Simulation summary

- Al4PN3 (space group R3m): DFT (PBEsol) density of electronic states g(E) within roughly 0.2 eV on either side of the Fermi level 0.138 states/eV per atom, arithmetic mean of the Voigt and Reuss shear moduli 66.03 GPa, VRH Young's modulus 172.4 GPa, elastic stiffness constant C11 246.5 GPa, elastic stiffness constant C12 74.98 GPa, elastic stiffness constant C13 91.41 GPa
- lanthanum monotelluride (space group P6_3/mmc): r2SCAN meta-GGA (remark: doubtful) density of electronic states g(E) within roughly 0.2 eV on either side of the Fermi level 0.707 states/eV per atom
- nickel monoantimonide (space group P6_3/mmc), lattice parameters set to NiAs values: DFT (PBE) (remark: doubtful) average electron speed at the Fermi level 8.203 10⁵ m/s
- antifluorite lithia, biaxially strained by -3% in the (001) plane: DFT (PBEsol) (remark: without LO-TO splitting) maximum zone-center phonon frequency (no LO-TO splitting) 588 1/cm; vs observed: unstrained Li2O (antifluorite, Fm-3m): highest zone-centre phonon = 520 cm⁻¹ (powder, Raman spectroscopy)
- CNZr2 (space group P-3m1): DFT-LDA computed VBM–CBM gap 0.00 eV
- AlIn2N3 (space group P-3m1): DFT (PBEsol) volume per atom 11.1 Å3/atom
- ordered Ge0.25Si0.75 (space group P3m1), biaxially strained by +1.6% in the (0001) plane: WC harmonic average of the effective mass of holes over crystal directions 0.183 m₀
- Ba2ClCuO2 (space group R-3m), +1.5% [0001] uniaxial strain: HSE06 hybrid DFT computed lowest direct bandgap 3.986 eV